Simulation summary

crystal, space group, case, functional, remark, work function [eV], lab value
Sc5Fe, "C2/m, monoclinic", "(110)-oriented surface, film thickness 12.2 Å", r2SCAN+rVV10, -, 2.90, -
Ta5Ni8, "R-3m, rhombohedral", "(10-11)-oriented surface, film thickness 8.1 Å", optB88-vdW, -, 4.18, -
Bi2CuO4, I4/mmm, "(100) surface, 3.9 Å film", r2SCAN+SOC, -, 4.73, "Bi2CuO4 (P4/ncc): work function 5.79 eV (film, UPS secondary-electron cutoff)"
Ca2Mg3Au2Ga, "Cm, monoclinic", "(010)-oriented surface, film thickness 8.7 Å", DFT-PBEsol, -, 3.40, -
Sc3Sb2S, P-3m1, "(11-20) surface, 3.9 Å film", DFT (LDA), -, 3.85, -
NiCu2Al2, -, "(0001)-oriented slab, film thickness ~10 Å, plane indexed on the ordered lattice", DFT-r2SCAN, -, 4.22, -
PuTe2, P4/nmm, "(001) surface, 8.7 Å film", BEEF-vdW, -, 4.86, -
TaSi, "P213, cubic", "(001)-oriented surface, film thickness 10.0 Å", WC, -, 4.16, -
CrPt5, "Cmmm, orthorhombic", "(010)-oriented surface, film thickness 17.5 Å", DFT-HSE06, doubtful, 5.33, -
La3Ni7Cu2, "C2/m, monoclinic", "(100)-oriented surface, film thickness 12.3 Å", DFT-r2SCAN, -, 3.36, -
BaAg2GaGe, -, "(100)-oriented slab, film thickness ~9 Å, plane indexed on the ordered lattice, Cu replacing the outermost Ag atoms", AM05, -, 2.32, -
LaYO2, -, "(11-20)-oriented slab, film thickness ~13 Å, plane indexed on the ordered lattice", rMS-RPBEl, -, 2.16, -